{"compound": "Sn2GeSiO8", "space_group": "No. 44", "method": "GGA-PBEsol", "computed electronic band gap [eV]": 1.7}
{"compound": "GaP", "space_group": "No. 186", "system": "on the lattice of InP", "method": "HSE06 hybrid DFT", "computed electronic band gap [eV]": 0.5, "expt.": "unstrained GaP (zincblende, F-43m): band gap 2.25 eV (indirect)"}
{"compound": "Cu2PbO2", "space_group": "No. 15", "system": "-0.75% biaxial strain in the (010) plane", "method": "r2SCAN meta-GGA", "computed electronic band gap [eV]": 0.9, "expt.": "unstrained Cu2PbO2 (C2/c): band gap 1.7 eV (powder, optical measurement)"}
{"compound": "rutile TiO2", "system": "-0.75% biaxial strain in the (100) plane", "method": "HSE06 hybrid DFT", "computed electronic band gap [eV]": 3.4, "expt.": "unstrained TiO2 (rutile, P42/mnm): band gap 3.03 eV (bulk)"}
{"compound": "valentinite (Sb2O3)", "method": "B3LYP", "computed electronic band gap [eV]": 3.4, "expt.": "optical gap 3.3 eV (orthorhombic)"}
{"compound": "Hf2MoNb2N5", "space_group": "No. 107", "system": "on the lattice of Hf2ZrNb2N5", "method": "GGA-PBE", "computed electronic band gap [eV]": 0.0}
{"compound": "WNbS3Te", "space_group": "No. 156", "method": "r2SCAN meta-GGA", "computed electronic band gap [eV]": 0.0}
{"compound": "CuAlCr4S8", "space_group": "F-43m", "system": "at 4 GPa", "method": "GGA-PBE", "computed electronic band gap [eV]": 0.0}
{"compound": "stishovite (SiO2)", "system": "at 9 GPa", "method": "HSE06 hybrid DFT", "computed electronic band gap [eV]": 8.0, "expt.": "SiO2 (P42/mnm) at ambient pressure: optical gap 8.75 eV (single crystal, 290 K, optical absorption threshold)"}
{"compound": "NbPO5", "space_group": "P4/nmm", "system": "-3% biaxial strain in the (001) plane, other dimensions held", "method": "HSE06@PBE", "computed electronic band gap [eV]": 5.4}
{"compound": "YFe3GaBi", "space_group": "P-6m2", "system": "on the lattice of YRu3GaBi", "method": "GGA-PBE", "computed electronic band gap [eV]": 0.0}
{"compound": "SnTe", "space_group": "No. 194", "method": "r2SCAN meta-GGA", "computed electronic band gap [eV]": 0.5, "expt.": "SnTe (phase not stated): band gap 0.3 eV (8e+20 carriers per cm³, 4.2 K, p-type, tunnelling)"}
{"compound": "GaB3N2As2", "space_group": "No. 25", "system": "at 8 GPa", "method": "rev-vdW-DF2", "computed electronic band gap [eV]": 0.2}
{"compound": "ZrPCl", "space_group": "No. 156", "system": "+1.6% biaxial strain in the (0001) plane, other dimensions held", "method": "GW (G₀W₀@PBE)", "computed electronic band gap [eV]": 2.5}
{"compound": "Ge5Si11", "space_group": "Pm", "system": "-0.5% biaxial strain in the (001) plane", "method": "PBE0@PBE", "computed electronic band gap [eV]": 1.6}
{"compound": "InGaAlP3", "space_group": "No. 156", "method": "PBE+D3", "computed electronic band gap [eV]": 0.8}
{"compound": "InBi", "space_group": "Pmmn", "system": "-1% biaxial strain in the (001) plane", "method": "GGA-PBEsol", "computed electronic band gap [eV]": 0.0}
{"compound": "cubic SrHfO3", "system": "at 2 GPa", "method": "rSCAN", "computed electronic band gap [eV]": 4.4, "expt.": "SrHfO3 (cubic perovskite, Pm-3m) at ambient pressure: band gap 6.1 eV"}
{"compound": "Al8AsPSb6", "space_group": "No. 38", "system": "+1.8% shear strain between [001] and [100]", "method": "HSE06 hybrid DFT", "computed electronic band gap [eV]": 1.4}
{"compound": "Sn3Ge5", "space_group": "No. 25", "method": "DFT-LDA", "computed electronic band gap [eV]": 0.0}
{"compound": "K4CdP2", "space_group": "No. 166", "method": "HSE06@PBE", "computed electronic band gap [eV]": 1.5}
{"compound": "Ca3P2", "space_group": "P-3m1", "system": "-1% uniaxial strain along [11-20]", "method": "GW (G₀W₀@PBE)", "computed electronic band gap [eV]": 2.0}
{"compound": "LiScZr2O6", "space_group": "No. 12", "method": "DFT-LDA", "computed electronic band gap [eV]": 3.3}
{"compound": "AlF3", "space_group": "No. 221", "system": "-0.75% biaxial strain in the (111) plane", "method": "GW (G₀W₀@PBEsol)", "computed electronic band gap [eV]": 12.6, "expt.": "unstrained AlF3 (R-3c): band gap 11.0 eV (approximate value)"}